[evGW0 from r2SCAN] B1 LiCl: evGW0 direct band gap = 9.96 eV; vs experiment: band gap = 9.33 eV
[DFT (r2SCAN)] Ti2VGa [F-43m, cubic], (310)-oriented surface: E_vac − EF = 3.69 eV
[DFT (r2SCAN)] Li2Tc4O9 [C2/c, monoclinic], (10-1)-oriented surface: surface energy = 1.54 J m⁻²
[r2SCAN+rVV10] Gd2PdAuSe5 [P-1, triclinic]: ΔHf = -1.26 eV per atom
[DFT (r2SCAN)] FePd6AlB [P4/n]: maximum local magnetic moment = 3.54 μ_B, net magnetization = 0.00 T, Fermi-level spin polarization magnitude = 0.00 %, ferromagnetic stabilization energy relative to the lowest competing magnetic order = -11 meV per magnetic atom
[DFT (r2SCAN)] Fe3Pd2Pt [P4/mmm]: volume = 13.8 Å³ per atom
[hybrid DFT (HSE06)] K3Ni3GeTa3O17 [P3m1]: computed direct band gap = 2.34 eV
[DFT (r2SCAN)] PtB [P6_3/mmc, hexagonal]: volume = 11.0 Å³ per atom; vs experiment: volume = 9.91 Å³/atom (diffraction)
[DFT (r2SCAN)] YMo2Mn [P4/nmm, tetragonal]: volume = 18.6 Å³ per atom
[r2SCAN+rVV10] CuMg3SbF5 [P2_1, monoclinic]: computed energy gap = 0.00 eV
[r2SCAN+rVV10] Ge3Se4 [P-3, trigonal]: computed direct band gap = 0.56 eV
[r2SCAN+rVV10] La2CoTiS5 [Cmc21]: computed energy gap = 0.51 eV
[DFT (r2SCAN)] BaHg2(AsO4)2 [P-1, triclinic], (1-11)-oriented surface: surface energy = 0.36 J m⁻²
[DFT (r2SCAN)] MgCu3ZnSi [R3m, rhombohedral]: D_calc = 6.41 g/cm^3, energy above the lowest-energy combination of other phases = 38 meV per atom, cohesive energy Ec = 3.40 eV per atom, N(EF) = 0.26 per eV per atom
[DFT (r2SCAN)] Ti6CrFe5N2 [P4mm, tetragonal] (remark: the magnetic order is undecided): maximum local magnetic moment = 2.77 μ_B, net magnetization = 0.00 T, Fermi-level spin polarization magnitude = 0.00 %
[DFT (r2SCAN)] MnCrTh2S6 [P2_1/c, monoclinic]: D_calc = 6.06 g/cm^3, energy above the lowest-energy combination of other phases = 16 meV per atom, cohesive energy Ec = 5.41 eV per atom